First-principles data

carbon tetrabromide (CBr₄) (I4̄2m) by r2SCAN+D3(BJ) → volume 29.9 Å³ per atom [expt.: CBr4 (C2/c): volume = 31.88 Å³/atom (diffraction)]
C₂₄H₁₂Cl₄N₄O₂S₈ (P1̄), at a pressure of 1 GPa by HSE06+D3(BJ) → volume 11.9 Å³ per atom [expt.: C24H12Cl4N4O2S8 (P-1) at ambient pressure: volume = 13.26 Å³/atom (293 K, diffraction)]
Mo₂TaSe₆ (Cm), -1.6% (001) biaxial strain by r2SCAN+D3(BJ) → volume 20.3 Å³ per atom
WMnZr₁₀ (P1̄) by PET-OMat-S (machine-learned potential) → volume 21.4 Å³ per atom
HfCd₄SiO₈ (P2/m) by PBEsol → volume 12.0 Å³ per atom
CoSrSb (P6₃/mmc) by r2SCAN (remark: doubtful: the run may have ended in a false, metastable or unconverged electronic or spin state) → volume 25.1 Å³ per atom
ordered TiIn₀.₅Al₀.₅ (P4/mmm), -1.6% (100) biaxial strain by PBEsol → volume 16.7 Å³ per atom
AgRu₂Co (P4/mmm) by PBEsol → volume 13.3 Å³ per atom
fcc iridium (Fm3̄m) by vdW-DF-cx → volume 14.2 Å³ per atom [expt.: volume = 14.15 Å³/atom (diffraction)]
ordered In₀.₃Ga₀.₃Al₀.₄P₀.₆Sb₀.₄ (Cm) by r2SCAN → volume 25.3 Å³ per atom
C2H2N2O (Pnma), at 1 GPa by HSE06+D3 → volume 10.7 Å³ per atom
Ti2Mo8AlNi (P-1), at 6 GPa by PET-OMat-S (machine-learned potential) → volume 14.9 Å³ per atom
C₉H₇N₃ (P1̄) by HSE06+D3(BJ) → volume 10.5 Å³ per atom [expt.: volume = 10.68 Å³/atom (100 K, diffraction)]
Ca₂SO (Pmma) by MACE-MPA-0 (machine-learned potential) → volume 18.6 Å³ per atom
TlLiKAs (R3m) by LDA → volume 26.2 Å³ per atom
SnV₂HfS₈ (P2/m), treated as non-magnetic by rVV10 → volume 20.6 Å³ per atom
ZrAg₃NaSe₂S₂ (Cmm2) by vdW-DF-cx → volume 26.2 Å³ per atom
InAl₃Au₂Ag (Amm2) by r2SCAN → volume 17.8 Å³ per atom
SrCaMg4Al4N8 (P1), +2.25% biaxial strain in the (001) plane by SevenNet-l3i5+D3(BJ) (machine-learned potential) → volume 12.5 Å³ per atom
W₄Nb₅ (I4/mmm) by PET-OMAD-S (machine-learned potential) → volume 16.7 Å³ per atom
lutetium(III) chloride (LuCl₃) (P6₃/m) by SevenNet-0+D3(BJ) (machine-learned potential) → volume 25.3 Å³ per atom
bcc metallic lead, -0.5% uniaxial deformation along [001] by PBEsol → volume 29.9 Å³ per atom [expt.: unstrained Pb (Fm-3m): volume = 30.33 Å³/atom (diffraction)]
ZnScInO₄ (R3m) by r2SCAN → volume 12.7 Å³ per atom
Cr₂Ti (Fd3̄m), at a pressure of 4 GPa by r2SCAN → volume 12.9 Å³ per atom [expt.: Cr2Ti (P63/mmc) at ambient pressure: volume = 14.05 Å³/atom (diffraction)]
ordered CdSe₀.₅Te₀.₅ (P4̄m2) by PBEsol → volume 31.1 Å³ per atom
Cr₂Nb₂TaN₅ (Imm2) by PBEsol → volume 9.8 Å³ per atom
SnTiBa₂S₆ (P4mm), -0.8% (001) biaxial strain by SevenNet-0 (machine-learned potential) (remark: doubtful: it relaxed to a cell whose proportions differ from the given one's by over 8%) → volume 26.7 Å³ per atom
Sc₆S₂Se₂Te₅ (C2/m), at a pressure of 0.5 GPa by r2SCAN+D3(BJ) → volume 26.7 Å³ per atom
MgBe2Zn2S5 (R3m), -3% biaxial strain in the (10-10) plane by SevenNet-l3i5 (machine-learned potential) → volume 17.8 Å³ per atom
CoSr₃C₃P₂N (Pm) by SevenNet-l3i5 (machine-learned potential) → volume 22.3 Å³ per atom
FeCN2 (P63/mmc) by PBEsol (remark: not the ground state) → volume 9.8 Å³ per atom [expt.: volume = 10.87 Å³/atom (293 K, diffraction)]
Al₃Cu₃Ni (R3m) by HSE06 → volume 13.0 Å³ per atom